Calculated properties

Pb2(BO3)I (P321) / a Pourbaix diagram (r²SCAN, with tabulated energies of ions and oxides) / highest proportion of atoms, excluding oxygen and hydrogen, that pass into solution or the gas phase between pH 5 and 9 and between 0.6 and 1 V 100 % / volume ratio of oxygen-containing solid products to the parent phase at its least stable point within pH 5 to 9 and 0.6 to 1 V 0.0 / maximum aqueous decomposition free energy between pH 5 and 9 and between 0.6 and 1 V 0.11 eV atom⁻¹ / decimal logarithm of the peak solubility in mol/kg for 5 ≤ pH ≤ 9 and 0.6 V ≤ E ≤ 1 V -0.20
orthorhombic sodium ferrite (NaFeO₂) (Pna2₁) / r²SCAN / mass density 3.42 g/cm^3 / energy relative to the most stable decomposition products -58 meV per atom / cohesive energy of the solid 4.65 eV atom⁻¹ [experiment: density = 3.36 g/cm³ (β, orthorhombic, calculated from X-ray cell)]